Computed values

We ran HSE06 on tetragonal rubidium potassium rhenium oxide RbK2ReO4 [I-4] ((001) in-plane biaxial strain of -0.8%) and found that its calculated smallest direct gap is 3.461 eV, its E_strain is 0.518 meV atom⁻¹ and its mean in-plane normal stress in the tension-positive convention is -0.525 GPa.
We ran HSE06 on Sn3GeSe4 [Pm] (-2.25% uniaxial strain along [010]) and found that its calculated smallest direct gap is 1.509 eV.
We ran r2SCAN+SOC on orthorhombic PtSSe [Pmn2_1] and found that its calculated smallest direct gap is 0.934 eV.
We ran PBE0 on monoclinic Cu2ZnSiSSe3 [Cm] and found that its calculated smallest direct gap is 2.459 eV, its polycrystalline shear modulus in the Voigt-Reuss-Hill approximation is 31.85 GPa, its VRH-averaged elastic modulus E is 83.01 GPa, its ν_VRH is 0.303, its polycrystalline P-wave velocity is 4.781 km/s and its vt (polycrystal) is 2.541 km/s.
We ran LDA (VWN) on orthorhombic MgCdSeS [Pmm2] and found that its calculated smallest direct gap is 0.835 eV.
When tetragonal beryllium gallium aluminum selenide BeGaAlSe4 [I-4] is calculated with B3LYP+SOC, the calculated smallest direct gap is 2.768 eV, the polycrystalline shear modulus in the Voigt-Reuss-Hill approximation is 31.50 GPa, the VRH-averaged elastic modulus E is 77.21 GPa, the second-order elastic constant C11 is 73.85 GPa, the second-order elastic constant C12 is 32.82 GPa and the second-order elastic constant C13 is 32.91 GPa.
Experiment gives unstrained MoSe2 (P63/mmc) a smallest direct gap of 1.54 eV (spectroscopic ellipsometry). We ran rev-vdW-DF2 on 3R-MoSe2 [R3m] (+0.75% uniaxial strain along [11-20]) and found that its calculated smallest direct gap is 1.458 eV.
We ran HSE06 on tetragonal Li2MgZnBi2 intermetallic [P-4m2] and found that its calculated smallest direct gap is 0.334 eV.